Calculated properties

When Fe6AlGa2B6 (space group C2/m) is calculated with DFT-r2SCAN, the ΔHf is -0.21 eV atom⁻¹. When RuRh2Co2Al5 (space group Cm) is calculated with DFT-PBEsol, the ΔHf is -0.83 eV atom⁻¹. When Ta4Mo3WN4 (space group I4mm) is calculated with DFT-r2SCAN, the ΔHf is -0.88 eV atom⁻¹. We ran DFT-HSE06 on C14 Laves phase ScTc2 (space group P63/mmc) (remark: doubtful: it includes the strain energy of another functional's geometry) and found that its ΔHf is -0.36 eV atom⁻¹. We ran rev-vdW-DF2 on CaPtZn3 (space group Cmcm) (remark: doubtful: it includes the strain energy of another functional's geometry) and found that its ΔHf is -0.48 eV atom⁻¹. We ran PET-MAD-S 1.6 (machine-learned potential) on ZnCd4Se2S3 (space group C2) and found that its ΔHf is -0.83 eV atom⁻¹. When LaYNi2Ge4 (space group Amm2) is calculated with MS-B86bl (remark: doubtful: it includes the strain energy of another functional's geometry), the ΔHf is -0.80 eV atom⁻¹. We ran DFT-PBEsol on Sc5PdNi4 (space group P4/mmm) and found that its ΔHf is -0.57 eV atom⁻¹. We ran DFT-PBEsol on Ta5CN4 (space group P-6m2) and found that its ΔHf is -1.14 eV atom⁻¹. We ran DFT-PBEsol on Sc3RhCo2 (space group P4/mmm) and found that its ΔHf is -0.57 eV atom⁻¹. When HfTiSe3Te (space group Pm) is calculated with SevenNet-0 (machine-learned potential) (remark: doubtful: it includes the strain energy of another functional's geometry), the ΔHf is -1.14 eV atom⁻¹. When Sb3Se2S (space group P1) is calculated with HSE06+D3(BJ) (remark: doubtful: it includes the strain energy of another functional's geometry), the ΔHf is -0.12 eV atom⁻¹. We ran DFT-r2SCAN on SnGeSi2O8 (space group P1) and found that its ΔHf is -2.32 eV atom⁻¹. We ran r2SCAN+D3(BJ) on KSn2Se2S2 (space group P1) (remark: doubtful: it includes the strain energy of another functional's geometry) and found that its ΔHf is -0.76 eV atom⁻¹. When strontium metaniobate (space group Pbam) is calculated with TM (remark: doubtful: it includes the strain energy of another functional's geometry), the ΔHf is -2.94 eV atom⁻¹. When W3Ta2MoAl2 (space group Pm) is calculated with PET-OMAD-S (machine-learned potential), the ΔHf is -0.13 eV atom⁻¹. When Ge2TeSSe2 (space group P21) is calculated with PBEsol+D3(BJ) (remark: doubtful: it includes the strain energy of another functional's geometry), the ΔHf is -0.15 eV atom⁻¹. When Ti3W (space group Cmcm) is calculated with PET-OMat-S (machine-learned potential), the ΔHf is 0.04 eV atom⁻¹. We ran PET-OMat-S+D3(BJ) (machine-learned potential) on Cs2SnBr4I2 (space group I4/mmm) and found that its ΔHf is -1.45 eV atom⁻¹. We ran PET-OMat-S (machine-learned potential) on AgIn4 (space group I4/m) and found that its ΔHf is 0.02 eV atom⁻¹. When HfPt4S4Se6 (space group C2/m) is calculated with N12 (remark: doubtful: it includes the strain energy of another functional's geometry), the ΔHf is -0.53 eV atom⁻¹. We ran mBEEF on andalusite (Al2SiO5) (remark: doubtful: it includes the strain energy of another functional's geometry) and found that its ΔHf is -3.26 eV atom⁻¹. Experimentally, it has a formation enthalpy of -2592 kJ/mol, or -3.358 eV/atom (298 K, NIST-JANAF thermochemical tables). When Pd3Ni5 (space group R-3m) is calculated with DFT (LDA) (remark: doubtful: it includes the strain energy of another functional's geometry), the ΔHf is 0.10 eV atom⁻¹. We ran MACE-MPA-0 (machine-learned potential) on ZrSnGe2Si4O16 (space group Cm) and found that its ΔHf is -2.39 eV atom⁻¹.